DFT results

Task: estimate the PET-OMAD-S (machine-learned potential) result for Cd8SSe4Te3 in P3m1 (+1% biaxial strain in the (0001) plane).
Answer: atomic volume 30 Å3/atom

Task: estimate the r²SCAN result for NaMn2InTe4 in #121 (+1.5% uniaxial strain along [110]).
Answer: net magnetization 0.0 μB/atom

Task: estimate the PBE result for α-Al2O3 in R-3c (-3.6% biaxial strain in the (0001) plane).
Answer: CBM effective mass 0.40 m_0

Task: estimate the AM05 result for ordered CuTe0.5Se0.5 in #187.
Answer: atomic volume 19 Å3/atom

Task: estimate the PBEsol result for Na2PdC2 in #164 (+2.4% biaxial strain in the (0001) plane).
Answer: a 4.566 Å, c-axis lattice parameter 5.201 Å, volumetric mass density 3.120 g/cm^3, mean nearest-neighbour (NN) spacing 1.976 Å, min. C–1NN distance 1.270 Å and largest C–ligand distance in the first coordination shell 1.270 Å
Measurements on unstrained Na2PdC2 (P-3m1) find a = 4.464 Å (powder diffraction).

Q: What does PET-OMAD-S (machine-learned potential) give for Ge in Ia-3?
A: The Voigt–Reuss–Hill shear modulus is 30.14 GPa, the E_VRH is 77.50 GPa, the total energy per atom referenced to the hexagonal diamond (lonsdaleite) phase is 101.1 meV atom⁻¹, the νH is 0.286, the estimated Vickers hardness (empirical correlation) is 4.551 GPa and the polycrystalline P-wave velocity is 4.169 km s⁻¹.
Experiment gives Ge (Fd-3m) a shear modulus of 52 GPa (300 K, sqrt(C44(C11-C12)/2) from single-crystal constants), a Young's modulus of 132 GPa and a longitudinal speed of sound of 5400 m/s. Experiment gives Ge (cubic, Fd-3m) a Poisson's ratio of 0.278. Experiment gives Ge (diamond, Fd-3m) a Vickers hardness of 780 kgf/mm².

Task: estimate the LDA result for wurtzite InSb (-2% biaxial strain in the (0001) plane) (remark: without LO-TO splitting).
Answer: top zone-centre optical mode 188 cm^-1
As measured, unstrained InSb (zinc blende, F-43m) has a highest zone-centre phonon of 180 cm⁻¹ (Raman spectroscopy).

Q: What does PBE give for TmMn9Ag2 in #194?
A: The a is 5.000 Å and the c-axis lattice parameter is 15.78 Å.

Task: estimate the HSE06@PBE result for CdHgZn2S4 in #1 (Cm order with 46% unlike pairs).
Answer: computed band gap 1.9 eV

Task: estimate the AM05 result for MnFePt6 in #225.
Answer: D(E) averaged from about 0.2 eV below to about 0.2 eV above EF 0.883 states/eV per atom, spin polarisation of the electronic states near the Fermi level -3.05 % and largest atomic spin magnetic moment 3.785 Bohr magnetons

Q: What does PBEsol give for anatase HfO2?
A: The volumetric mass density is 8.468 g/cm^3, the mean nearest-neighbour (NN) spacing is 2.047 Å, the c-axis lattice parameter is 10.49 Å and the mean distance d_avg of the 6 nearest atoms from the Hf site is 2.071 Å.
Experiment gives HfO2 (tetragonal, P42/nmc) a density of 10.01 g/cm³ (high-temperature phase).

Task: estimate the PBE result for Zr2Co2PSb in #160.
Answer: volumetric mass density 7.290 g/cm^3, mean nearest-neighbour (NN) spacing 2.464 Å, a 4.170 Å, c-axis lattice parameter 20.56 Å and mean distance d_avg of the 4 nearest atoms from the P site 2.518 Å